Simulation summary

Sm2US5 in Pnma, no. 62 was studied in r2SCAN, where its V/N equals 22 Å^3/atom.
Within r2SCAN+U, V4OF11 in P1 is found to have a V/N of 12 Å^3/atom.
Cs$_2$La$_2$PaSe$_6$ in C2/m, monoclinic was studied in r2SCAN+rVV10, where its V/N equals 38 Å^3/atom.
Within r2SCAN, MgHfGa$_6$ in P4/mmm, tetragonal is found to have a V/N of 17 Å^3/atom.
K$_2$DyTmTe$_4$ in P2/m, monoclinic was studied in r2SCAN+rVV10, where its V/N equals 34 Å^3/atom.
MnNi$_7$As$_2$Te$_2$ in I4/mmm, tetragonal was studied in r2SCAN, where its V/N equals 15 Å^3/atom.
Within r2SCAN, Y$_3$Pd$_2$Ga$_9$ in Immm, orthorhombic is found to have a V/N of 18 Å^3/atom.
Within r2SCAN, LiDy$_2$CuO$_2$Se$_2$ in P-4m2, tetragonal is found to have a V/N of 16 Å^3/atom.
Within r2SCAN, La2ScPd4Ga3 in P-4m2 is found to have a V/N of 20 Å^3/atom.
Within r2SCAN, Ba$_5$Sr$_2$Ca$_4$ in C2/m, monoclinic is found to have a V/N of 56 Å^3/atom.
Within r2SCAN, HfO2 in Pbca is found to have a V/N of 12 Å^3/atom. Measurements on HfO2 (Pbca) find a volume of 11.04 Å³/atom (diffraction).
Zr2ON2 in C2/m was studied in r2SCAN, where its V/N equals 14 Å^3/atom.
Within r2SCAN+rVV10, K2Sc2UTe6 in C2/m, no. 12 is found to have a V/N of 36 Å^3/atom.
Within r2SCAN, ZrPd$_7$Ge$_2$ in I4/mmm, tetragonal is found to have a V/N of 16 Å^3/atom.
ordered Hf$_{0.5}$Ti$_{0.5}$Si$_2$ in Amm2, orthorhombic was studied in r2SCAN, where its V/N equals 15 Å^3/atom.
Within r2SCAN+rVV10, Ba8As5S in I-4 is found to have a V/N of 34 Å^3/atom.